Simulation summary

* skutterudite CoAs₃: GGA-PBE net magnetic moment μ 0.00 μ_B/atom
* tetragonal Na₂PbCl₄ (P4/mmm, tetragonal): r²SCAN+rVV10 formation energy -1.75 eV/atom
* monoclinic Na₅InS₄ (P2₁/m, monoclinic): r²SCAN+rVV10 volume 22.7 Å^3/atom
* tetragonal USbAs (P4/nmm, tetragonal): r²SCAN shear modulus G 49 GPa, elastic modulus (E) 122 GPa
* tetragonal K₂MoCl₆ (I4/mmm, tetragonal): r²SCAN net magnetic moment μ 0.00 μ_B/atom
* trigonal Cs₂GaIO₆ (P-3m1, trigonal): r²SCAN+rVV10 shear modulus G 16.6 GPa, elastic modulus (E) 43.7 GPa
* rhombohedral PbF₃ (R-3, rhombohedral): GGA-PBE computed VBM–CBM gap 1.99 eV
* orthorhombic Zn₂FeO₃ (Imm2, orthorhombic): r²SCAN+U volume 12.0 Å^3/atom
* monoclinic ReOCl₃ (C2/m, monoclinic): r²SCAN formation energy -1.10 eV/atom
* InAlO3 (P63/mmc): r²SCAN net magnetic moment μ 0.00 μ_B/atom
* tetragonal Li₂CaGeO₄ (I-42m, tetragonal): HSEsol computed E_g (direct) 6.31 eV, mass density 3.76 g/cm³
* tetragonal Sr₂MgMoO₆ (I4/m, tetragonal): HSE formation energy -2.67 eV/atom
* NiAs-type VTe: GGA-PBE volume 21.8 Å^3/atom [lab value: volume 20.61 Å³/atom (diffraction)]
* cubic MoOs (Pm-3m, cubic): r²SCAN net magnetic moment μ 0.00 μ_B/atom
* monoclinic La₂NiFeO₆ (C2/m, monoclinic): r²SCAN+U formation energy -2.65 eV/atom
* KBaFeRhO6 (F-43m): r²SCAN+U net magnetic moment μ 0.00 μ_B/atom